Simulation summary

CsLaS2 (space group R-3m) was studied in LDA, where its V/N equals 30.5 Å^3/atom.
Within PBEsol, hcp Cd (3 GPa) is found to have an electronic DOS in a window of about ±0.2 eV centered on the Fermi energy of 0.215 states/eV per atom and an average v_F of 14.25 10⁵ m/s.
yttrium nickel antimonide (YNiSb) (space group F-43m) was studied in PET-OMAD-S (machine-learned potential), where its modulus of rigidity (Hill average) equals 58.02 GPa, its Hill-averaged Young's modulus equals 145.0 GPa, its C11 equals 196.9 GPa, its C12 equals 46.30 GPa, its C44 equals 48.69 GPa and its Poisson's ratio ν_H in the Hill approximation equals 0.250.
Within r2SCAN, bcc Mo (5 GPa) is found to have a V/N of 15.4 Å^3/atom. As measured, Mo (Im-3m) at ambient pressure has a volume of 15.59 Å³/atom (diffraction).
Within PBEsol, B2 ScRu (space group Pm-3m) (+1% (001) biaxial strain) (remark: doubtful: the k-mesh, or the interpolation on it, may be too coarse) is found to have an e-ph resistivity at room temperature (I ∥ ab) of 8.271 micro-ohm cm, a c-axis resistivity due to electron-phonon scattering at room temperature of 8.948 micro-ohm cm, an e-ph coupling constant of 0.445 and an electronic mean free path at room temperature of 8.777 nm.
ordered Cd0.5Zn0.5S (space group P-4m2) (-2.4% (001) biaxial strain) was studied in HSE06@PBE, where its calculated smallest valence-to-conduction band gap at the same k-point equals 2.506 eV.
sinoite (Si2N2O) was studied in PBE+D3 (remark: doubtful: it includes the strain energy of another functional's geometry), where its formation energy per atom equals -1.67 eV/atom. In the lab, it shows a formation enthalpy of -887.5 kJ/mol (sinoite, 298.15 K).
Within PBE, K4HBr3 (space group Pm-3m) is found to have a formation energy per atom of -1.54 eV/atom.
Within rev-vdW-DF2, ZrW2 (space group Fd-3m) (-1% biaxial strain in the (110) plane) is found to have an electronic DOS in a window of about ±0.2 eV centered on the Fermi energy of 0.460 states/eV per atom.
B2AsSb (space group R3m) (+3% uniaxial strain along [0001], other dimensions held) was studied in PBE0@PBE, where its calculated smallest valence-to-conduction band gap at the same k-point equals 2.853 eV.
Al3P2N (space group Cmc21) was studied in PET-OMAD-S (machine-learned potential), where its longitudinal wave speed c_L in a polycrystal equals 8.241 km/s, its polycrystalline transverse sound velocity equals 4.459 km/s and its elastic-constant Debye temperature T_D equals 584.2 K.
Within LDA, tetragonal rutile SnO2 is found to have a m_e* of 0.18 mₑ. In the lab, it shows an electron mass of 0.3 m_e (density-of-states).
Within PET-OMAD-S (machine-learned potential), ordered Cs0.75K0.25I (space group Pm-3m) is found to have a polycrystalline transverse sound velocity of 1.048 km/s and an elastic-constant Debye temperature T_D of 92.84 K.
2H-Si (+3% (10-10) biaxial strain) was studied in GFN1-xTB (tight binding), where its V/N equals 23.0 Å^3/atom. Measurements on unstrained Si (Fd-3m) find a volume of 20.02 Å³/atom (diffraction).
Nb3ZrN4 (space group P-6m2) was studied in SevenNet-0 (machine-learned potential), where its modulus of rigidity (Hill average) equals 96.31 GPa, its Hill-averaged Young's modulus equals 261.5 GPa, its C11 equals 389.0 GPa, its C12 equals 248.6 GPa, its C13 equals 250.2 GPa and its C33 equals 490.2 GPa.
B1 PbSe (ε_[001] = -2%, uniaxial) was studied in GFN1-xTB (tight binding), where its ΔE vs. the undeformed cell equals 9.919 meV per atom and its σ_uniaxial (tensile > 0) equals -6.349 GPa.
Within SCAN, zinc-blende GaP (space group F-43m) is found to have a hole effective mass (harmonic mean over directions) of 0.217 mₑ. As measured, it has a hole mass of 0.67 m_e (sphalerite).
hcp Ti (-1.5% (0001) biaxial strain) was studied in PW91, where its V/N equals 16.9 Å^3/atom. In experiments on unstrained Ti (P63/mmc), the volume is 17.66 Å³/atom (diffraction).
Within PET-OMat-S (machine-learned potential), ordered Sc0.25Ga0.5Al0.25N (space group P-4m2) is found to have a modulus of rigidity (Hill average) of 77.41 GPa, a Hill-averaged Young's modulus of 200.4 GPa, a C11 of 313.7 GPa, a C12 of 49.47 GPa, a C13 of 124.3 GPa and a C33 of 236.8 GPa.
the Rh-Pt-Ag-Al compound RhPtAgAl3 (space group P4mm) was studied in PBEsol, where its wavenumber of the lowest-lying optical phonon at the Brillouin zone centre (negative if imaginary) equals 63.61 cm^-1.
Within PET-OMat-S (machine-learned potential), the Cs-Au compound CsAu (space group Pm-3m) (-0.5% (001) biaxial strain) is found to have a ΔE vs. the undeformed cell of 0.140 meV per atom and an average in-plane stress (σ_xx + σ_yy)/2 (tensile > 0) of -0.109 GPa.
zirconium niobium carbide (ZrNbC2) (space group P4/mmm) (1/1 superlattice) was studied in MACE-MPA-0 (machine-learned potential), where its V/N equals 12.2 Å^3/atom.
Within GFN1-xTB (tight binding), ordered Ga0.75Al0.25P (space group P3m1) is found to have a V/N of 22.2 Å^3/atom.
β-BeO (sheared by +1.5% between the [100] and [001] axes) was studied in PBEsol, where its longitudinal wave speed c_L in a polycrystal equals 11.39 km/s, its polycrystalline transverse sound velocity equals 6.638 km/s and its elastic-constant Debye temperature T_D equals 1138 K. Measurements on unstrained BeO (P63mc) find a longitudinal speed of sound of 11.5 km/s (density 2.84 g/cm3, not fully dense) and a transverse speed of sound of 7059 m/s (ceramic, 99.5% pure, density 2.86 g/cm3, goniometric acoustic velocity). Measurements on unstrained BeO (wurtzite, P63mc) find a Debye temperature of 1261.8 K (298 K, from elastic constants, Hill average of single-crystal constants, ultrasonic pulse).
Within WC, MoP (space group P-6m2) is found to have an electronic DOS in a window of about ±0.2 eV centered on the Fermi energy of 0.388 states/eV per atom and an average v_F of 6.254 10⁵ m/s.
cubic BaF2 (space group Fm-3m) (-3% (111) biaxial strain) was studied in PET-OMat-S (machine-learned potential), where its ΔE vs. the undeformed cell equals 11.41 meV per atom and its average in-plane stress (σ_xx + σ_yy)/2 (tensile > 0) equals -3.032 GPa.
rock-salt HfB (space group Fm-3m) was studied in PBE, where its V/N equals 14.1 Å^3/atom.
Within PBEsol, TiSiC2 (space group R3m) ((0001)-plane biaxial strain: +2%, cell clamped out of plane) is found to have a calculated energy gap of 1.25 eV.
Within SCAN, gold silver antimonide (AuAg2Sb) (space group P3m1) is found to have an electronic DOS in a window of about ±0.2 eV centered on the Fermi energy of 0.322 states/eV per atom.
the Ru-Al compound RuAl2 (space group I4/mmm) was studied in MACE-MPA-0 (machine-learned potential), where its V/N equals 13.8 Å^3/atom.
CsCl-type PdIn was studied in PBEsol, where its electronic DOS in a window of about ±0.2 eV centered on the Fermi energy equals 0.351 states/eV per atom, its average v_F equals 10.36 10⁵ m/s, its unscreened plasma energy averaged over polarisation directions equals 7.809 eV and its orientationally averaged ρλ figure of merit equals 8.805 10⁻¹⁶ Ω m².
the Ru-Au compound RuAu (space group P-6m2) was studied in PET-MAD-S 1.6 (machine-learned potential), where its incompressibility equals 209 GPa.